Calculations on InAlN2 (Pmn21) (-1.6% uniaxial strain along [010]) with r2SCAN+D3(BJ) yield a calculated smallest direct gap of 1.569 eV. In the lab, Al0.5In0.5N (alloy, wurtzite, P63mc) shows an optical gap of 2.56 eV (film, sputtered on sapphire, degenerate n-type 10^20-10^21 cm-3, Burstein-Moss shifted). With DD-PBE0, we obtain for NbRhPb (F-43m) a calculated smallest direct gap of 1.161 eV. With hybrid DFT (HSE06), we obtain for YWN3 (No. 161) (at 2.5 GPa) a calculated smallest direct gap of 2.574 eV. Calculations on LuMoO4Cl (P-1) (+1% biaxial strain in the (001) plane) with r2SCAN+SOC yield a calculated smallest direct gap of 3.388 eV. With GW (G0W0 from r2SCAN), we obtain for PbCd2Se3 (P3m1) a calculated smallest direct gap of 1.849 eV. Calculations on NaAgCl6 (R-3) with hybrid DFT (HSE06) yield a calculated smallest direct gap of 1.226 eV. With hybrid DFT (HSE06), we obtain for Mg2Hg2S3Se (P3m1) (on the lattice of Mg2Cd2S3Se) a calculated smallest direct gap of 1.183 eV. With hybrid DFT (HSE06), we obtain for CdHg2SSe2 (Cmc21) a calculated smallest direct gap of 0.639 eV. Calculations on As4Se4Br3Cl (No. 8) with HSE06+D3(BJ) yield a calculated smallest direct gap of 1.711 eV. Calculations on Al2Se5 (No. 87) (+1% biaxial strain in the (001) plane, other dimensions held) with HISS yield a calculated smallest direct gap of 2.817 eV. Calculations on Ca3Nb2O8 (No. 12) with hybrid DFT (HSE06) yield a calculated smallest direct gap of 5.954 eV. With HSE06+D3(BJ), we obtain for AlInSi2S6 (Cm) a calculated smallest direct gap of 2.466 eV. With DFT (PBEsol), we obtain for BaTaNbO6 (No. 8) a calculated smallest direct gap of 3.709 eV. With HSE06+D3, we obtain for CaMgBiBr (No. 166) a calculated smallest direct gap of 2.019 eV. With DFT (r2SCAN), we obtain for CdHg2Zn2Se5 (No. 160) (+3.6% biaxial strain in the (0001) plane) a calculated smallest direct gap of 0.290 eV. With PBE0, we obtain for Cs2SrCl4 (No. 139) (on the lattice of Cs2CaCl4) a calculated smallest direct gap of 7.184 eV. With SG4, we obtain for Na2Li2BaP2 (No. 166) a calculated smallest direct gap of 1.112 eV. With hybrid DFT (HSE06), we obtain for lithium oxide (No. 62) (-2.4% biaxial strain in the (001) plane) a calculated smallest direct gap of 7.825 eV. Calculations on Sr2Sn (No. 225) with DD-RSH-CAM yield a calculated smallest direct gap of 0.942 eV. With WC, we obtain for BeHF (I212121) (-3% biaxial strain in the (100) plane) a calculated smallest direct gap of 6.513 eV. Calculations on LaTaO4 (Cmc21) with hybrid DFT (HSE06) yield a calculated smallest direct gap of 5.029 eV. With TPSSh, we obtain for scheelite-type BaMoO4 (I41/a) (+1.5% biaxial strain in the (001) plane, other dimensions held) a calculated smallest direct gap of 5.087 eV. Measurements on unstrained BaMoO4 (I41/a) find a band gap of 4.43 eV (Urbach fit of absorption edge). With hybrid DFT (HSE06), we obtain for KMg4Sb3 (No. 166) (+1% biaxial strain in the (0001) plane) a calculated smallest direct gap of 1.268 eV, an energy relative to the unstrained cell of 1.624 meV/atom and a mean in-plane stress, positive in tension of 0.838 GPa. With r2SCAN50, we obtain for ScIn5N6 (No. 115) a calculated smallest direct gap of 3.654 eV.